DFT results

## Al3GaO8Zn2 [#166]
r2SCAN results
volumetric mass density: 5.04 g cm⁻³
ΔE vs. competing phases: 6 meV/atom
energy of cohesion: 5.48 eV per atom

## neighboring F–Sn pair in Y2O3 with F in fourfold coordination at Δμ(O) = −3 eV
VASP (HSE06 single points, Freysoldt) results
thermal depth of the first trapped electron: 2.05 eV
relaxation energy of the first added electron: 1.56 eV
vertical trap depth of the first electron: 3.61 eV

## H6MgSr2 [#147]
r2SCAN results
formation energy from the elements: -0.54 eV per atom

## Ga2N3Ti2V2 [#164]
r2SCAN results
remark: the magnetic order is undecided
largest site-resolved magnetic moment: 0.33 Bohr magnetons
saturation magnetisation μ_0M_s: 0.00 T
modulus of the electron spin polarization P(EF): 0.0 %
energy gain of the FM state over the most stable alternative spin configuration: -2 meV per magnetic atom

## Zr5SiSb3 [P63/mcm], no spin
r2SCAN results
volumetric mass density: 7.47 g cm⁻³
energy of cohesion: 5.42 eV per atom
density of states at the Fermi energy: 0.42 per eV per atom

## ordered Ga1.5Al0.5O3 [#146]
r2SCAN results
calculated electronic band gap: 4.12 eV
expt.: Ga1.5Al0.5O3 (alloy, monoclinic beta, C2/m): band gap 5.15 eV (film, XPS energy loss onset)

## Ba2HfSiO6 [Fm-3m]
G0W0@r2SCAN results
smallest direct quasiparticle gap from G0W0 on top of r2SCAN: 6.35 eV
energy difference between the lowest direct and fundamental quasiparticle gaps (G₀W₀, r²SCAN starting point): 0.00 eV

## O6PbSiTe [#149]
r2SCAN+rVV10 results
electron DOS mass: 0.52 m_0
minimum directional electron effective mass: 0.45 m_0
electron effective mass in the heaviest direction: 0.76 m_0
energy of the next band above the CBM at the same k-point, relative to the CBM: 2.74 eV
density of states effective mass of holes mdh: 1.16 m_0
hole effective mass in the lightest direction: 0.43 m_0

## Cl6Cs2LiSc [#164]
r2SCAN+rVV10 results
formation energy from the elements: -2.46 eV per atom

## O8PbTi3 [#113]
r2SCAN+rVV10 results
volumetric mass density: 5.93 g cm⁻³
ΔE vs. competing phases: 37 meV/atom
energy of cohesion: 6.14 eV per atom

## AsIr2LaSi(112) surface [#129]
PET-MAD results
non-dissociative N2 adsorption energy for structures optimised and evaluated with a machine-learning interatomic potential: -0.52 eV

## MgMoO3 [C2/m]
r2SCAN results
shear modulus G: 84 GPa
Young's modulus: 212 GPa

## Al3Cs2F12Li [#166]
r2SCAN results
magnetic moment per atom: 0.00 μB per atom

## Ba3N3RbTe3 [#10], K-on-Ba substitution
the study of a defect (r2SCAN, against HSE06's band edges) results
defect formation enthalpy at mid-gap EF under the growth conditions most favourable to the defect: 0.84 eV

## F7LaPb2 [#44]
r2SCAN results
formation energy from the elements: -3.28 eV per atom

## dimerized surface with HO–Si–Si(O)–Br units at an applied strain of +1.5%
r2SCAN ΔSCF with a full core hole results
O 1s CLS: -0.24 eV
ΔBE(Si 2p, left atom): 0.78 eV
ΔEB(Si 2p) of the right atom: 1.22 eV

## AuPdZr [#107]
r2SCAN+rVV10 results
volumetric mass density: 12.32 g cm⁻³
ΔE vs. competing phases: -30 meV/atom
energy of cohesion: 5.51 eV per atom
density of states at the Fermi energy: 0.38 per eV per atom

## AlBa3BiO3 [#11]
r2SCAN results
magnetic moment per atom: 0.00 μB per atom

## Be2La2O7Si [#4]
r2SCAN results
formation energy from the elements: -3.33 eV per atom

## FeOs2Si [#225]
r2SCAN results
formation energy from the elements: -0.16 eV per atom

## SmScPd [P-62m]
r2SCAN results
remark: 4f moments left out
largest site-resolved magnetic moment: 0.13 Bohr magnetons
saturation magnetisation μ_0M_s: 0.07 T
modulus of the electron spin polarization P(EF): 4 %

## F4Na2Zn [#61]
r2SCAN results
volume: 12.5 A^3/atom

## gamma-NOTa
r2SCAN+rVV10 results
magnetic moment per atom: 0.00 μB per atom

## B2Ga2O7Sr [#63]
r2SCAN results
formation energy from the elements: -2.57 eV per atom